Crystal	Symmetry	System	Functional	Result	experiment
La2Fe17	R-3m	biaxially strained by +2% in the (0001) plane, cell otherwise fixed	DFT-PBEsol	spin polarization near the Fermi level -13.79 %; max. atomic spin moment ms 2.590 μB; total energy per atom referenced to zero strain 7.687 meV atom⁻¹; avg. in-plane stress (+ = tension) 3.756 GPa	-
CsLaO2	R-3m	-	DFT-r2SCAN	harmonic mean of the directional hole effective masses 1.071 mₑ	-
BaAg2As2	I4/mmm	-	DFT-r2SCAN	volume per atom 23.5 A^3/atom	volume 23.02 Å³/atom (295 K, diffraction)
TiZnGa	P6_3/mmc	-	DFT (LDA)	formation enthalpy -0.40 eV per atom	-